Computed values

We ran r²SCAN+rVV10 on Er₃As₂Te (P-3m1, no. 164) and found that its shear modulus is 55 GPa and its Young's modulus is 135 GPa.
We ran DFT-r2SCAN on Cl in an interstitial position (Clᵢ) in VS (P6₃/mmc, no. 194) and found that its binding energy of one added Cl atom is -3.79 eV, its volume that one added Cl atom takes up is 28.1 Å³ and its change of the cell's net moment with one Cl atom added is 1 μB.
We ran DFT-r2SCAN on NbW2B4 (Immm) and found that its shear modulus is 220 GPa and its Young's modulus is 542 GPa.
We ran r²SCANh on defect chalcopyrite CdGa₂Te₄ and found that its volume is 32.7 Å³/atom. As measured, it has a volume of 31.32 Å³/atom (diffraction).